Simulation summary

According to SCAN, tetragonal Ag4LaO4Y3 (I4mm) has a density of states within about 0.4 eV of the Fermi energy of 0.191 states/eV per atom. At the AM05 level, monoclinic LaO6Sr2W (C2/m) shows a computed bandgap of 0.00 eV. At the r2SCAN meta-GGA level, gold (-0.75% biaxial strain in the (111) plane) (remark: doubtful) shows a total energy per atom referenced to zero strain of -0.188 meV per atom. At the SevenNet-0 (machine-learned potential) level, cubic AsFeMn2 (F-43m) (+1% uniaxial strain along [111]) shows an average volume per atom of 11.6 A^3/atom. At the SevenNet-l3i5 (machine-learned potential) level, rhombohedral BaF6Os (R-3m) (remark: without LO-TO splitting) shows a highest-frequency Γ mode without LO–TO splitting of 601 cm^-1. At the r2SCAN meta-GGA level, fluorite titania (Fm-3m) shows a bulk elastic modulus of 275 GPa. In the lab, TiO2 (tetragonal) shows a bulk modulus of 206 GPa (polycrystal, 293 K). According to r2SCAN+D3(BJ), orthorhombic silver difluoride (Immm) (+3% biaxial strain in the (010) plane) has a unit-cell edge length a of 3.515 Å, a c-axis lattice parameter of 5.601 Å, a ρ of 5.795 g/cm^3, an average nearest-neighbour interatomic distance of 2.148 Å, a shortest center-to-vertex distance in the Ag coordination polyhedron of 2.148 Å and a d_max from Ag to its first coordination shell of 2.148 Å. When unstrained AgF2 (orthorhombic, Pbca) is measured, the density is 5.942 g/cm³. At the DD-r2SCANH level, chalcopyrite copper aluminium diselenide (-1.5% biaxial strain in the (100) plane) shows a computed bandgap of 2.42 eV. In experiments on unstrained CuAlSe2 (I-42d), the band gap is 2.61 eV (diffuse reflectance). According to PET-OMAD-S (machine-learned potential), triclinic C6Hf2Ta7 (P1) has a lowest optical-branch frequency at the BZ center (negative for an imaginary mode) of 91.21 cm^-1. At the DFT-LDA level, monoclinic ordered Sn0.5Si0.5O2 (Cc) (remark: doubtful: it relaxed to a cell whose proportions differ from the given one's by over 8%) shows a computed bandgap of 2.81 eV. According to WC, cubic Be5Fe (F-43m) has a density of states within about 0.2 eV of the Fermi energy of 0.536 states/eV per atom, a spin polarization ratio near the Fermi energy of -55.93 % and a largest on-site spin moment of 1.313 μB. At the r2SCAN meta-GGA level, Pd2Al (P63/mmc) shows a density of states within about 0.2 eV of the Fermi energy of 0.266 states/eV per atom, a modulus of rigidity (Hill average) of 45.24 GPa, a VRH Young's modulus of 125.0 GPa, a single-crystal elastic constant C11 of 256.7 GPa, a single-crystal elastic constant C12 of 192.5 GPa and a single-crystal elastic constant C13 of 102.9 GPa. At the SCAN level, tetragonal PdSb3Sc2 (P-4m2) (remark: doubtful) shows a density of states within about 0.2 eV of the Fermi energy of 0.601 states/eV per atom. At the HSE06 hybrid DFT level, monoclinic HfO4V (C2/m) (+2.4% biaxial strain in the (001) plane, other dimensions held) shows a net magnetic moment μ of 0.17 μ_B/atom. At the r2SCAN meta-GGA level, tetragonal HfMoSi4Ta4 (P4/m) shows an E_form of -0.57 eV/atom. According to EAM (force field), trigonal Ag4CoCu3 (P3m1) (-0.75% biaxial strain in the (10-10) plane) has a total energy per atom referenced to zero strain of 0.834 meV per atom and a mean in-plane stress (negative in compression) of -1.219 GPa. According to DFT (PBEsol), ThSi2-type BaGe2 (I41/amd) has an E_form of -0.57 eV/atom. According to r2SCAN+D3(BJ)-ATM, monoclinic Ca2O8SnTi2 (C2/m) (-1.5% uniaxial strain along [001]) has a total energy per atom referenced to zero strain of 1.779 meV per atom and a σ_uniaxial (tensile > 0) of -2.935 GPa. According to PET-MAD-S 1.6 (machine-learned potential), monoclinic ordered Sn0.25Ge0.75S0.25Te0.25Se0.5 (Pm) (Pm order with 46% unlike pairs) has an average volume per atom of 25.1 A^3/atom. At the DFT-LDA level, Hf3IrAu2Al3 (P-62m) (at 12 GPa) shows an average volume per atom of 16.1 A^3/atom. At the r2SCAN meta-GGA level, hexagonal ordered V2In0.5Al0.5C (P-6m2) (at 3 GPa) shows an average volume per atom of 12.4 A^3/atom. At the r2SCAN+rVV10 level, orthorhombic BaO4Pb3 (Cmmm) (remark: doubtful: it includes the strain energy of another functional's geometry) shows an E_form of -1.55 eV/atom. According to HSEsol, hexagonal AuIn3Pt2Y3 (P-62m) has a computed bandgap of 0.00 eV. According to PET-OMAD-S+D3(BJ) (machine-learned potential), C4H6O2Se2 (P-1) (on the lattice of C4H6O2S2) (remark: without LO-TO splitting) has a highest-frequency Γ mode without LO–TO splitting of 3084 cm^-1.